PBE+D3 gives NaCl-type YbAs a formation enthalpy of -1.18 eV/atom. Measurements on it find a formation enthalpy of -61.8 kcal/mol (NaCl structure).
DD-r²SCANH gives rhombohedral BiTlTe$_{2}$ (space group R$\bar{3}$m) (on the r2SCAN+rVV10 structure) (remark: without spin–orbit coupling, which may invert its bands) a calculated electronic band gap of 0.70 eV.
B3LYP gives mullite-type Fe$_{4}$Bi$_{2}$O$_{9}$ (remark: in its own antiferromagnetic order) a net magnetic moment μ of 0.00 μ_B/atom.
r²SCAN0 predicts that cubic FeGe (remark: in its own antiferromagnetic order) has a net magnetic moment μ of 0.00 μ_B/atom. Experiment gives it a saturation moment per atom of 0.5 μB (B20, bulk, field-saturated helimagnet).
SCAN predicts that hexagonal In$_{2}$SrAs$_{2}$ (space group P6$_{3}$/mmc) has an average volume per atom of 28.2 A^3/atom.
B3LYP gives beta-Nb$_{3}$Br$_{8}$ (remark: it relaxed far from the starting structure) an average volume per atom of 44.1 A^3/atom. In experiments on it, the volume is 25.64 Å³/atom (diffraction).
r²SCAN+rVV10, Reuss's bound, as under hydrostatic pressure predicts that orthorhombic MgBaF$_{4}$ (space group Cmc2$_{1}$) has a bulk modulus B of 57 GPa. In experiments on it, the bulk modulus is 60.65 GPa (orthorhombic, 293 K, adiabatic, Hill average of measured single-crystal constants, ultrasonic pulse).
rev-vdW-DF2 gives monoclinic VLaO$_{4}$ a formation enthalpy of -3.19 eV/atom.
PBE predicts that rhombohedral Cr$_{2}$O$_{3}$ (space group R$\bar{3}$c) has a highest zone-center phonon frequency with LO-TO splitting of 643 cm-1.
vdW-DF-cx predicts that tetragonal CoSc$_{2}$ (space group I4/mcm) has a spin moment per Sc atom of 0.00 μ_B and a spin moment per Co atom of 0.00 μ_B.
HSE06 gives CoGa3 (space group P42/mnm) a unit-cell edge length a of 6.189 Å and a lattice constant c of 6.375 Å. Measurements on it find a = 6.237, c = 6.435 Å (diffraction).
r²SCAN+rVV10, corrected for spin-orbit coupling predicts that cubic W$_{2}$ZrO$_{8}$ (space group P2$_{1}$3) has a formation enthalpy of -2.64 eV/atom.
r²SCANh predicts that tetragonal CdSiP$_{2}$ (space group I$\bar{4}$2d) has a Θ$_{D}$ of 398 K. Experimentally, it has a Debye temperature of 282 K (chalcopyrite).
revPBE+D3 predicts that orthorhombic NiLuSi$_{3}$ (space group Cmmm) has a formation enthalpy of -0.77 eV/atom.
vdW-DF2 predicts that L21 VRu$_{2}$Si (remark: in its own antiferromagnetic order) has a net magnetic moment μ of 0.00 μ_B/atom.
PBEsol predicts that CaCu5-type Ni$_{5}$La (space group P6/mmm) has a spin moment per Ni atom of 0.33 μ_B.
r²SCAN+D3 gives C15 ZrFe2 (space group Fd-3m) an average volume per atom of 14.7 A^3/atom. Experiment gives ZrFe2 (Fd-3m) a volume of 14.83 Å³/atom (diffraction).
r²SCAN+D3 predicts that Si has a G$_{iso}$ of 69.0 GPa, an orientation-averaged Young's modulus of 168 GPa, an isotropic Poisson's ratio of 0.214, an elastic constant C$_{11}$ of 169 GPa, an elastic constant C$_{12}$ of 62.3 GPa and an elastic constant C$_{13}$ of 62.3 GPa. Measurements on Si (Fd-3m) find a shear modulus of 66.2 GPa, a Young's modulus of 165 GPa (bulk), a Poisson's ratio of 0.23 (polycrystal), a C11 of 165.7 GPa (single crystal, 298 K, adiabatic), a C12 of 63.9 GPa (diamond, single crystal, pure) and a C13 of 63.9 GPa (single crystal, literature standard; sample axes, axes 1 and 2 not cube axes).
r2SCAN predicts that Fe2BP3O12 (space group P63/m) has a unit-cell edge length a of 8.042 Å and a lattice constant c of 7.435 Å. In the lab, it shows a = 8.031, c = 7.409 Å (hexagonal).
RPBE predicts that L12 ZrRh3 (space group Pm-3m) has a G$_{iso}$ of 106 GPa, an orientation-averaged Young's modulus of 271 GPa, an isotropic Poisson's ratio of 0.272, an elastic constant C$_{11}$ of 298 GPa, an elastic constant C$_{12}$ of 148 GPa and an elastic constant C$_{13}$ of 148 GPa.
RPBE gives orthorhombic Gd$_{2}$Ba$_{3}$P$_{4}$S$_{16}$ (space group Pbcn) a calculated electronic band gap of 1.46 eV.
PBEsol predicts that Ba2GdNbO6 (space group I4/m) has a static dielectric constant ε$_{0}$ of 50.8. In experiments on it, the static permittivity is 40 (Hakki-Coleman resonator).
BLYP predicts that InN has a bulk modulus B of 107 GPa. In experiments on it, the bulk modulus is 139 GPa (wurtzite, X-ray).
RPBE predicts that rock-salt SrSe (space group Fm$\bar{3}$m) has an ε$_{inf}$ of 4.98. As measured, it has an electronic permittivity of 4.8 (rock-salt).
optB88-vdW gives LuSi (space group Cmcm) an average volume per atom of 20.0 A^3/atom.
G0W0@PBE predicts that rock-salt CaO (space group Fm-3m) (on the r2SCAN structure) has a calculated direct band gap of 6.64 eV. When it is measured, the smallest direct gap is 6.88 eV (NaCl structure, 2 K, at X).
optB88-vdW predicts that dreyerite (VBiO$_{4}$) has an elastic constant C$_{33}$ of 265 GPa, an elastic constant C$_{44}$ of 35.1 GPa and an elastic constant C$_{66}$ of 8.5 GPa.
LAK gives LaIr3 (space group R-3m) an average volume per atom of 19.2 A^3/atom.
r²SCAN+rVV10 gives A-La$_{2}$O$_{3}$ a cohesive energy E$_{coh}$ of 7.14 eV/atom. In experiments on La2O3 (P-3m1), the cohesive energy is 7.052 eV per atom (heats of formation).
PBEsol predicts that rhombohedral OsCa$_{3}$LiO$_{6}$ (space group R$\bar{3}$c) (remark: in its own antiferromagnetic order) has a net magnetic moment μ of 0.00 μ_B/atom.
HSE06+D3 gives Na$_{2}$SO$_{4}$-V a unit-cell edge length a of 5.793 Å, a lattice constant b of 9.628 Å and a lattice constant c of 12.170 Å. Measurements on it find a = 5.868, b = 9.829, c = 12.302 Å (diffraction, on the paper's own axes).
vdW-DF3-opt2 predicts that rock-salt PrAs has a formation enthalpy of -1.55 eV/atom. When it is measured, the formation enthalpy is -73.4 kcal/mol, or -1.59 eV/atom (NaCl structure).